First-principles data

With DFT-LDA, we obtain for arsenic incorporated on the selenium sublattice (site 4 of 4) in WNbS2Se2 in Pm (12.5% As) a density of states N(E) averaged over approximately EF ± 0.4 eV of 0.484 states/eV per atom.

With r2SCAN0, we obtain for Zn4Mg8O11Cl in P3m1 a calculated width of the largest electronic gap close to EF of 3.701 eV and a calculated gap between the highest occupied and lowest unoccupied levels of 0.000 eV.

Measurements on undoped GaP (F-43m) find a band gap of 2.26 eV (approximate). Calculations on selenium incorporated on the phosphorus sublattice in gallium phosphide (GaP) (25% Se) with MS2 yield a calculated width of the largest electronic gap close to EF of 1.355 eV and a calculated gap between the highest occupied and lowest unoccupied levels of 0.000 eV.

With r2SCAN meta-GGA, we obtain for iodine incorporated on the tellurium sublattice in ordered Mg0.75Zn0.25Te in P-43m (1 in 16) (remark: doubtful) a substitution energy E_sub of 1.30 eV.

Calculations on an ultrathin sheet of LuYCl6 in C2 (3 layers) with r2SCAN+D3(BJ)-ATM yield an ionisation energy of 8.54 eV.

With DFT (PBE), we obtain for Ge5STe4 in Cm a volume of 26.6 Å^3/atom.

With DFT-LDA, we obtain for Bi3SbSeS2Te3 in Cm (remark: doubtful: it includes the strain energy of another functional's geometry) an E_f of -0.24 eV per atom.

With HSE06 hybrid DFT, we obtain for phosphorus incorporated on the oxygen sublattice in geikielite (magnesium titanate) in R-3 (16.7% P) a calculated gap between the highest occupied and lowest unoccupied levels of 1.530 eV, a net μ_spin per cell of 1 μB and a largest on-site spin moment of 0.376 μB.

Calculations on Sn2SSe in R-3m with DFT (PBE) yield a volume of 26.7 Å^3/atom.

With DFT (PBEsol), we obtain for gallium incorporated on the silicon sublattice (site 2 of 2) in ordered Ge0.25Si0.75O2 in P-4 (1 in 6) (remark: doubtful: it includes the strain energy of another functional's geometry) a substitution energy E_sub of 5.42 eV.

Calculations on AlBP2 in Pmc21 with DFT (PBEsol) yield a density of 2.637 g cm⁻³, an average nearest-neighbor distance of 2.079 Å, a cell parameter a of 3.456 Å, a unit cell dimension b of 6.241 Å, a unit-cell parameter c of 5.824 Å and a mean interatomic distance between phosphorus and its 2 nearest neighbouring atoms of 2.018 Å.

Calculations on the (110) surface of CsCl-type HgLa in Pm-3m (11.1 Å film) with DFT (PBEsol) yield a surface energy per unit area of 1.06 J m-2.

Calculations on the (110) surface of HfSnS4 in Imma (5.1 Å film) with r2SCAN meta-GGA yield an average nearest-neighbor distance of 2.390 Å, a separation of the film's two opposite outermost atomic planes of 3.544 Å and a closest atom–atom distance of 2.359 Å.

Calculations on the (11-20) surface of ordered Cd0.5Hg0.5Se in P3m1 (4.3 Å film) with DFT (PBE) (remark: doubtful: it includes the strain energy of another functional's geometry) yield a surface energy per unit area of 0.13 J m-2.

With HSE06+D3(BJ)-ATM, we obtain for LaYAl2O6 in Imm2 a calculated width of the largest electronic gap close to EF of 5.752 eV and a calculated gap between the highest occupied and lowest unoccupied levels of 5.752 eV.

Calculations on fluorite-type cobalt disilicide in Fm-3m with DFT-LDA yield a density of states N(E) averaged over approximately EF ± 0.4 eV of 0.366 states/eV per atom.

Calculations on the (010) surface of HfK4CS6 in Imm2 (5.7 Å film) with optB86b-vdW yield a calculated bandgap of 1.90 eV.

With r2SCAN meta-GGA, we obtain for N substituting for O (site 2 of 4) in CdZn2O3 in R3 (4.17% N) a net μ_spin per cell of 1 μB and a largest on-site spin moment of 0.328 μB.

Calculations on SnPbGe2Se3S in Cm with optB86b-vdW yield a hole effective mass (harmonic mean over directions) of 0.661 m0.

With PET-MAD-S 1.6+D3(BJ) (machine-learned potential), we obtain for an ultrathin sheet of ordered BiSbTe2.5Se0.5 in Cm (2 layers) an energy of cleavage of 0.37 J m-2.

Calculations on antiperovskite potassium auride oxide with HSE06+D3(BJ) yield a calculated bandgap of 1.47 eV.

Calculations on a neutral selenium vacancy (site 1 of 4) in ordered W0.25Mo0.75Se2 in Pmm2 (24-atom cell) with PBE+D3(BJ) yield an average outward displacement of the defect's nearest neighbors of -0.046 Å and a largest displacement magnitude among host-lattice atoms of 0.056 Å.

Experimentally, TlCl (Pm-3m) has a volume of 29.68 Å³/atom (diffraction). Calculations on B1 thallium chloride with PW91 yield a volume of 33.6 Å^3/atom.

With DFT-LDA, we obtain for the (110) surface of AgCuAl2 in Pmmm (6.1 Å film) a work function Φ of 4.46 eV.